orthorhombic W3MoS4Se4 (Pmm2), neutral W antisite on the S site (WS) (next to 1 Mo and 2 W), 24-atom cell / rev-vdW-DF2 / calculated maximum gap around the Fermi energy: 0.282 eV / calculated gap between the highest occupied and lowest unoccupied levels: 0.000 eV
trigonal Ga5AlN6 (P31m) / DFT-PBE / calculated maximum gap around the Fermi energy: 2.103 eV / calculated gap between the highest occupied and lowest unoccupied levels: 2.103 eV
rhombohedral GeSi5C5Sn (R3), In substitutional on Si (InSi) (site 2 of 3), 1 in 10 / DFT-PBE / calculated maximum gap around the Fermi energy: 1.005 eV / calculated gap between the highest occupied and lowest unoccupied levels: 0.000 eV
monoclinic Ge5SiN8 (Pm) / r²SCANh / calculated maximum gap around the Fermi energy: 3.914 eV / calculated gap between the highest occupied and lowest unoccupied levels: 3.914 eV
trigonal MoSSe (P3m1), neutral vacant Se site (VSe) (site 1 of 4), 36-atom cell / GFN1-xTB (tight binding) (remark: doubtful: it relaxed to a cell whose proportions differ from the given one's by over 8%) / calculated maximum gap around the Fermi energy: 0.483 eV / calculated gap between the highest occupied and lowest unoccupied levels: 0.483 eV [measured: MoSSe (P3m1): band gap = 1.96 eV (film, 1 layer, 13 K, scanning tunnelling spectroscopy)]
rhombohedral Mg2TiGeO6 (R3) / hybrid DFT (HSE06) / calculated maximum gap around the Fermi energy: 4.885 eV / calculated gap between the highest occupied and lowest unoccupied levels: 4.885 eV
tetragonal PbSnO2 (P4/nmm), under +1.6% of biaxial strain in the (001) plane / DFT (LDA) / calculated maximum gap around the Fermi energy: 0.880 eV / calculated gap between the highest occupied and lowest unoccupied levels: 0.880 eV
β-ruthenium tetraphosphide, Si substitutional on P (SiP) (site 5 of 6), 4.17% Si / DFT-PBE (remark: doubtful: the k-points may have missed a band edge, or a crossing of bands) / calculated maximum gap around the Fermi energy: 1.123 eV [measured: undoped RuP4 (h, triclinic, P-1): band gap = 0.64 eV (powder, 400 to 550 K, thermal gap, twice the resistivity activation energy, resistivity vs temperature)]
monoclinic Na6Cl5Br (C2/m), neutral Br antisite on the Cl site (BrCl) (site 1 of 3), 36-atom cell / PBE+D4 / calculated maximum gap around the Fermi energy: 4.537 eV / calculated gap between the highest occupied and lowest unoccupied levels: 4.537 eV
cubic Na3LiI4 (P-43m), neutral interstitial Cu atom (Cu_i), 32-atom cell / hybrid DFT (HSE06) / calculated maximum gap around the Fermi energy: 3.067 eV / calculated gap between the highest occupied and lowest unoccupied levels: 0.654 eV / total magnetic moment per cell: 1 μ_B / maximum local spin moment: 0.207 μ_B
Cd3SiO5 (P4/nmm) / HSE06@PBE / calculated maximum gap around the Fermi energy: 2.326 eV / calculated gap between the highest occupied and lowest unoccupied levels: 2.326 eV
monoclinic selenium disulfide (C2), neutral Se interstitial (Se_i), 24-atom cell / HSE06@PBE (remark: doubtful) / calculated maximum gap around the Fermi energy: 2.061 eV
hexagonal α-aluminum sulfide, neutral vacant S site (VS) (site 2 of 3), 30-atom cell / HSE06@PBE / calculated maximum gap around the Fermi energy: 3.049 eV / calculated gap between the highest occupied and lowest unoccupied levels: 3.049 eV [measured: undoped Al2S3 (α, P61): band gap = 4.1 eV (300 K)]
orthorhombic RbTlTe (Pnma), neutral Tl antisite on the Rb site (TlRb), 24-atom cell / hybrid DFT (HSE06) / calculated maximum gap around the Fermi energy: 1.704 eV / calculated gap between the highest occupied and lowest unoccupied levels: 1.704 eV
orthorhombic In2Ga2P3As (Cmm2), neutral vacant P site (VP) (site 2 of 2), 32-atom cell / DFT (r2SCAN) / calculated maximum gap around the Fermi energy: 0.496 eV / calculated gap between the highest occupied and lowest unoccupied levels: 0.000 eV
monoclinic Si3Se2O4 (C2), Ge substitutional on Si (GeSi) (4-fold site), 1 in 9 / PBE+D3(BJ) / calculated maximum gap around the Fermi energy: 1.664 eV / calculated gap between the highest occupied and lowest unoccupied levels: 1.664 eV